Computed values

According to r²SCAN, CuPt-type Ga2AsSb has a DOS within ~0.2 eV of E_F of 0.016 states/eV per atom. At the PBE level, In3GaO6 (indium gallium oxide) [R3, #146] (+2.4% [0001] uniaxial strain) shows a unit cell dimension a of 5.411 Å, a length of lattice vector c of 14.75 Å, a crystallographic density D_x of 6.794 g/cm³, a mean nearest-neighbour (NN) spacing of 2.080 Å, a distance from oxygen to the closest atom in its first coordination shell of 1.998 Å and a largest O–ligand distance in the first coordination shell of 2.319 Å. According to PBEsol, Sr2TiN2I2 [I4/mmm, #139] (at 10 gigapascals) (remark: doubtful: the gap is so narrow that the bands may be inverted) has a hole conductivity effective mass (directional harmonic mean) of 1.150 m_e. According to PBEsol, GeSiO4 [I-4] has a unit cell dimension a of 4.992 Å, a length of lattice vector c of 7.449 Å, a crystallographic density D_x of 2.947 g/cm³ and a mean nearest-neighbour (NN) spacing of 1.649 Å. At the GFN1-xTB (tight binding) level, Pb6SSe5 [C2/m] shows a volume per atom of 25.5 Å³ per atom. At the LDA level, α-Ga2O3 shows a volume per atom of 9.7 Å³ per atom. Experimentally, Ga2O3 (C2/m) has a volume of 10.44 Å³/atom (273 K, diffraction). According to PBE, a sheet of HfSn3S7Se has an IP of 6.53 eV. According to PBE, h-TiAl2 (+2.25% [001] uniaxial strain) has a largest Ti–ligand distance in the first coordination shell of 2.987 Å and a mean ε_trans of -0.548 %.